Simulation summary

Task: estimate the r2SCAN result for Au3 Ca6 Cu1 Pd2 [Cmmm].
Answer: N(E) within ~0.4 eV of EF 0.494 states/eV per atom and Ca2PdAu–Ca2CuAu mixing energy (P4/mmm endmembers as reference) -3.554 meV/atom

Q: What does HSE06 give for a film, in (001) orientation, of Mo2 Ta5 (about 14 Å thick ({310} on the underlying cubic axes), with V for the outermost Ta)?
A: The calculated energy gap is 0.0 eV.

Task: estimate the r2SCAN result for the (101) face of Ca1 Zn1 [Pm-3m] (10.2 Å film).
Answer: surface energy per unit area 0.7 J/m^2

Task: estimate the DD-PBE0 result for Si-site Pt (PtSi) (site 1 of 2) in SiO2 (silica) [P212121] (12.5% Pt) (remark: doubtful).
Answer: calculated largest Eg near the Fermi energy 4.912 eV
In experiments on undoped SiO2 (P3221), the optical gap is 9.65 eV (low-loss EELS onset).